Simulation summary

Crystal  Symmetry  System  Method  Remark  Result  experimental value
strontium titanium manganese oxide (Sr₂TiMnO₆)  P4/mmm  -  DFT (PBEsol)  not the ground state  unit-cell parameter a 3.852 angstrom; length of lattice vector c 7.642 angstrom; theoretical density 5.478 g cm⁻³; mean nearest-neighbor separation 2.058 angstrom; shortest Ti–neighbor distance in the first coordination shell 1.926 angstrom; distance from Ti to its farthest first-shell neighbor 1.956 angstrom  -
Ge2SbGaTe5  P3m1  P3m1 order with 40% unlike pairs  rVV10  -  unit-cell parameter a 4.255 angstrom; length of lattice vector c 17.38 angstrom; theoretical density 5.938 g cm⁻³; mean nearest-neighbor separation 2.940 angstrom  -
calcium lead zirconium oxide (CaPbZr₂O₆)  P4/mmm  -  DFT (PBE)  -  unit-cell parameter a 4.158 angstrom; length of lattice vector c 8.326 angstrom; theoretical density 6.064 g cm⁻³; mean nearest-neighbor separation 2.240 angstrom  -
Cr2Nb2C3Si  P3m1  +0.5% biaxial strain in the (0001) plane  DFT (LDA)  -  unit-cell parameter a 3.021 angstrom; length of lattice vector c 21.64 angstrom; theoretical density 6.873 g cm⁻³; mean nearest-neighbor separation 2.133 angstrom; shortest Si–neighbor distance in the first coordination shell 2.497 angstrom; distance from Si to its farthest first-shell neighbor 3.172 angstrom  -
BaSrF4  P4/mmm  -  DFT (PBE)  -  unit-cell parameter a 4.278 angstrom; length of lattice vector c 6.107 angstrom; theoretical density 4.471 g cm⁻³; mean nearest-neighbor separation 2.595 angstrom; shortest Ba–neighbor distance in the first coordination shell 2.680 angstrom; distance from Ba to its farthest first-shell neighbor 2.680 angstrom  -
Fe5Co2Pt2Ni  P4/mmm  +1% uniaxial strain along [110]  DFT (PBEsol)  -  unit-cell parameter a 2.674 angstrom; length of lattice vector c 16.74 angstrom; theoretical density 11.74 g cm⁻³; mean nearest-neighbor separation 2.475 angstrom; shortest Ni–neighbor distance in the first coordination shell 2.479 angstrom; distance from Ni to its farthest first-shell neighbor 2.674 angstrom  -
hafnium vanadium carbide (Hf₂VC₃)  C2/m  under uniaxial strain of +2% in the [010] direction  DFT (PBE)  -  unit-cell parameter a 13.81 angstrom; unit-cell parameter b 3.247 angstrom; length of lattice vector c 6.331 angstrom; theoretical density 10.67 g cm⁻³; mean nearest-neighbor separation 2.189 angstrom; shortest V–neighbor distance in the first coordination shell 2.111 angstrom  -
In₃AlSb₂As₂  C2  (100)-plane biaxial strain: -0.8%  DFT (r2SCAN)  -  unit-cell parameter a 13.91 angstrom; unit-cell parameter b 6.186 angstrom; length of lattice vector c 6.178 angstrom; theoretical density 5.312 g cm⁻³; mean nearest-neighbor separation 2.590 angstrom; shortest In–neighbor distance in the first coordination shell 2.649 angstrom  -
barium aluminum titanium oxide (Ba₃Al₂TiO₈)  Cm  (001)-plane biaxial strain: +0.5%  DFT (PBEsol)  -  unit-cell parameter a 14.35 angstrom; unit-cell parameter b 3.844 angstrom; length of lattice vector c 7.829 angstrom; theoretical density 5.178 g cm⁻³; mean nearest-neighbor separation 1.980 angstrom; shortest O–neighbor distance in the first coordination shell 1.765 angstrom  -
hafnium zirconium nitride (Hf₃Zr₅N₈)  P6̄m2  -  DFT (r2SCAN)  -  unit-cell parameter a 3.167 angstrom; length of lattice vector c 21.85 angstrom; theoretical density 9.660 g cm⁻³; mean nearest-neighbor separation 2.274 angstrom; shortest Hf–neighbor distance in the first coordination shell 2.262 angstrom; distance from Hf to its farthest first-shell neighbor 2.265 angstrom  -
S  Pbam  under uniaxial strain of +2% in the [001] direction  PBE+D3(BJ)  doubtful  unit-cell parameter a 4.351 angstrom; unit-cell parameter b 7.472 angstrom  -
yttrium scandium indium nitride (YSc₂In₃N₆)  Cm  -  DFT (PBE)  -  unit-cell parameter a 17.02 angstrom; unit-cell parameter b 3.328 angstrom; length of lattice vector c 5.761 angstrom; theoretical density 6.553 g cm⁻³; mean nearest-neighbor separation 2.299 angstrom; β (conventional cell) 109.4 degrees  -
W₂SSe₃  C2/m  -  r2SCAN+D3(BJ)  -  unit-cell parameter a 26.43 angstrom; unit-cell parameter b 3.266 angstrom; length of lattice vector c 5.652 angstrom; theoretical density 8.854 g cm⁻³; mean nearest-neighbor separation 2.466 angstrom; β (conventional cell) 101.8 degrees  -
ErCrFe11  Imm2  -  DFT (PBE)  -  unit-cell parameter a 4.668 angstrom; unit-cell parameter b 8.332 angstrom; length of lattice vector c 8.467 angstrom  -
DyCr₄Fe₂Ga₆ intermetallic  Immm  -  DFT (PBE)  -  unit-cell parameter a 5.008 angstrom; unit-cell parameter b 8.659 angstrom; length of lattice vector c 8.792 angstrom  -
ceria (CeO2)  Fm-3m  +2% biaxial strain in the (111) plane  DFT (PBEsol)  -  unit-cell parameter a 5.432 angstrom; theoretical density 7.140 g cm⁻³; mean nearest-neighbor separation 2.294 angstrom; shortest Ce–neighbor distance in the first coordination shell 2.294 angstrom; distance from Ce to its farthest first-shell neighbor 2.371 angstrom; ε⊥ (normal to the (111) plane) -2.149 %  unstrained CeO2 (fluorite, Fm-3m): a = 5.402 Å, density = 7.216 g/cm³ (299 K, X-ray density)
CrTaS₂Se₂  P3m1  (0001)-plane biaxial strain: -0.75%  rev-vdW-DF2  -  unit-cell parameter a 3.240 angstrom; length of lattice vector c 12.39 angstrom; theoretical density 6.705 g cm⁻³; mean nearest-neighbor separation 2.430 angstrom; shortest Cr–neighbor distance in the first coordination shell 2.329 angstrom; distance from Cr to its farthest first-shell neighbor 2.451 angstrom  -
indium iodide (InI)  Cmcm  -  DFT (r2SCAN)  -  unit-cell parameter a 4.881 angstrom; unit-cell parameter b 12.89 angstrom; length of lattice vector c 4.818 angstrom; theoretical density 5.298 g cm⁻³; mean nearest-neighbor separation 3.222 angstrom; min. NN distance for In 3.222 angstrom  a = 4.763, b = 12.781, c = 4.909 Å (diffraction, on the paper's own axes), density = 5.31 g/cm³ (orthorhombic, 298 K)
HfZrGe₂O₈  Pmmm  (001)-plane biaxial strain: +2%  DFT (PBE)  -  unit-cell parameter a 3.154 angstrom; unit-cell parameter b 6.801 angstrom; length of lattice vector c 6.671 angstrom; theoretical density 6.302 g cm⁻³; mean nearest-neighbor separation 2.016 angstrom; shortest Hf–neighbor distance in the first coordination shell 2.036 angstrom  -
potassium scandium tin oxide (KScSn₂O₆)  P4/mmm  -  DFT (PBE)  -  unit-cell parameter a 4.033 angstrom; length of lattice vector c 8.136 angstrom; theoretical density 5.237 g cm⁻³; mean nearest-neighbor separation 2.176 angstrom  -
Mg2MnFe2O5  P1  -  PBE+U  -  unit-cell parameter a 4.334 angstrom; unit-cell parameter b 5.322 angstrom; length of lattice vector c 5.355 angstrom  -
indium gallium aluminum nitride (InGaAl₂N₄)  I4̄  pressurized to 10 GPa  DFT (PBEsol)  -  unit-cell parameter a 4.490 angstrom; length of lattice vector c 8.897 angstrom; theoretical density 5.454 g cm⁻³; mean nearest-neighbor separation 1.902 angstrom  -
BaYAs  I4/mmm  +1% biaxial strain in the (110) plane  DFT (PBE)  -  unit-cell parameter a 4.471 angstrom; length of lattice vector c 17.76 angstrom; theoretical density 5.634 g cm⁻³; mean nearest-neighbor separation 2.963 angstrom; shortest As–neighbor distance in the first coordination shell 2.875 angstrom; distance from As to its farthest first-shell neighbor 3.510 angstrom  -
VMnCoGa intermetallic  P4̄3m  -  DFT (PBE)  -  unit-cell parameter a 5.752 angstrom  -